Simulation summary

Task: estimate the r2SCAN+U result for CaBiFeO4 [Pmc21, no. 26].
Answer: density ρ 6.50 g/cm³ and energy above the convex hull of competing phases 75 meV per atom

Task: estimate the r2SCAN result for ZrGe7 [Cmcm, no. 63].
Answer: cell volume per atom 21.2 Å³ per atom

Task: estimate the r2SCAN result for Ba2Ir2S5 [R-3m, no. 166].
Answer: enthalpy of formation -1.01 eV/atom

Task: estimate the r2SCAN result for MnCoRu6 [Pmm2, no. 25].
Answer: cell volume per atom 13.3 Å³ per atom

Task: estimate the r2SCAN+rVV10 result for BeTe [P42/mnm, no. 136].
Answer: magnetization M 0.00 μB/atom

Task: estimate the r2SCAN result for CsCuFe2Se4 [Pma2].
Answer: shear modulus 12 GPa and Young's modulus E 31 GPa

Q: What does r2SCAN+rVV10 give for HgCdZn2Te4 [I-42m, no. 121]?
A: The density ρ is 6.34 g/cm³, the energy above the convex hull of competing phases is 12 meV per atom and the E_coh is 2.36 eV/atom.

Q: What does a fit to the RPA's screening (on r2SCAN's bands) give for calcite-type SrCO3?
A: The inverse screening radius is 1.41 Å⁻¹.

Q: What does r2SCAN give for CuGeTe2 [I-42d, no. 122]?
A: The density ρ is 5.55 g/cm³, the energy above the convex hull of competing phases is 131 meV per atom, the E_coh is 3.06 eV/atom and the Fermi-level density of states is 0.84 per eV per atom.

Task: estimate the r2SCAN result for YHfGe2N5 [P-42m].
Answer: cell volume per atom 12.7 Å³ per atom

Task: estimate the r2SCAN+rVV10 result for Co3P4 [P21/m, no. 11] (no spin).
Answer: enthalpy of formation -0.40 eV/atom

In experiments on BaZrO3 (Pm-3m), the formation enthalpy is -1780 kJ/mol (298 K, Barin's thermochemical tables).
Q: What does the RPA on formation and cohesion (on r2SCAN's orbitals) give for cubic BaZrO3 [Pm-3m] (remark: from hcp Zr)?
A: The ΔEf^RPA is -3.59 eV/atom.

Task: estimate the r2SCAN result for Sc2Ge5 [Cmcm, no. 63].
Answer: enthalpy of formation -0.40 eV/atom

Task: estimate the r2SCAN+U+rVV10 result for BiNi2TiO6 [C2/m, no. 12].
Answer: cell volume per atom 12.8 Å³ per atom

Q: What does r2SCAN give for ScCo2Sn [I4/mmm]?
A: The enthalpy of formation is -0.34 eV/atom.

Q: What does r2SCAN+rVV10 give for MoMn3AlAs4 [C2/m, no. 12]?
A: The density ρ is 6.37 g/cm³, the E_coh is 3.95 eV/atom and the Fermi-level density of states is 0.411 per eV per atom.